First-principles data

compound & space group & case & theory & calculated band gap E$_g$ [eV] & measured \\
\hline
Mg4SSe2Te & Cm & - & HSE03 & 2.68 & - \\
3C-SiC & - & (001) biaxial strain, ε$_∥$ = +1.5%, ε$_⊥$ = 0 & PBE0 & 2.83 & unstrained SiC (F-43m): band gap = 2.3 eV \\